Computed values

With vdW-DF2, we obtain for ZnDyCsTe3 [Cmcm, no. 63] an average volume per atom of 39.6 A^3/atom. Measurements on it find a volume of 35.46 Å³/atom (153 K, diffraction).
With QSGW with the vertex, we obtain for HgCs2Se2 [Pbam, no. 55] (on the r2SCAN+rVV10 structure) a calculated direct gap E_g^dir of 4.00 eV. As measured, it has a band gap of 2.9 eV (powder, diffuse reflectance).
With GGA-PBEsol, we obtain for rutile SnO2 [P42/mnm] (on the r2SCAN structure) (remark: on the structure from r²SCAN, of the electrons alone, at long wavelengths) an optical index n of 2.15 and a Δn of 0.0718. Experimentally, it has a refractive index of 2 (at 589 nm) and a size of the birefringence of 0.1 (cassiterite, single crystal, natural gem).
Calculations on Lu7CsS11 [Cmce, no. 64] with GGA-PBE yield a lattice parameter along the a axis of 15.373 Å, a lattice constant b of 13.421 Å and a lattice constant c of 18.891 Å. Experiment gives it a = 15.228, b = 13.357, c = 18.777 Å (293 K, diffraction, on the paper's own axes).
Calculations on thallium chloride [Pm-3m, no. 221] with r2SCAN0 yield a high-frequency dielectric constant of 4.57. Experimentally, it has an electronic permittivity of 5.1 (square of refractive index).
With BLYP, we obtain for defect chalcopyrite cadmium thiogallate [I-4, no. 82] a calculated bandgap energy of 1.76 eV. Experiment gives it a band gap of 3.4 eV (indirect, optical absorption).
Calculations on holmium orthovanadate [I4_1/amd, no. 141] with HSEsol yield an enthalpy of formation of -3.23 eV per atom.
Calculations on rock-salt europium selenide [Fm-3m, no. 225] with rev-vdW-DF2 (remark: the same as its TO mode, since it is a metal in this method) yield a LO phonon frequency at Γ of 145 cm-1. As measured, it has a zone-centre LO phonon of 189 cm⁻¹ (cubic, 2 K, IR measurement).
Calculations on rock-salt europium telluride with AM05 yield a net spin moment of 3.49 μ_B/atom.
Calculations on tetragonal sodium thioantimonate [P-42_1c, no. 114] with PBE+D3 yield an average volume per atom of 22.1 A^3/atom. When it is measured, the volume is 23.39 Å³/atom (diffraction).
With GGA-PBE, we obtain for ThSi2-type barium digermanide [I4_1/amd, no. 141] an average volume per atom of 28.7 A^3/atom. As measured, BaGe2 (I41/amd) has a volume of 27.76 Å³/atom (diffraction).
Calculations on wurtzite InN [P63mc] with LDA yield an enthalpy of formation of -0.15 eV per atom. Measurements on it find a formation enthalpy of -17 kJ/mol.